Crystal; Space group; Method; Result; measured
Al1 Cu1 Ti1; Immm, orthorhombic; r2SCAN meta-GGA; "density 5.267 g/cc; average distance from each atom to its closest neighbor 2.537 Å; a 4.175 Å; b 5.593 Å; lattice parameter c 7.474 Å; mean bond length between the Cu site and its 11 nearest neighbours 2.707 Å"; -
K2InBiI6; R3; HSE06 hybrid DFT; "density 4.006 g/cc; average distance from each atom to its closest neighbor 3.217 Å; a 8.626 Å; lattice parameter c 22.45 Å; average distance from I to its 4 nearest neighbors 3.436 Å"; -
Al1 Si1 Y1; Cmcm, orthorhombic; r2SCAN meta-GGA; "density 3.625 g/cc; average distance from each atom to its closest neighbor 2.572 Å; a 4.183 Å; b 11.08 Å; lattice parameter c 5.694 Å; mean bond length between the Si site and its 2 nearest neighbours 2.430 Å"; a = 3.995, b = 10.298, c = 5.708 Å (diffraction, on the paper's own axes)
AgAuCuVTe4; P222; HSE06 hybrid DFT; "density 6.321 g/cc; average distance from each atom to its closest neighbor 2.598 Å; a 6.083 Å; b 6.186 Å; lattice parameter c 6.490 Å; average distance from Ag to its 4 nearest neighbors 2.750 Å"; -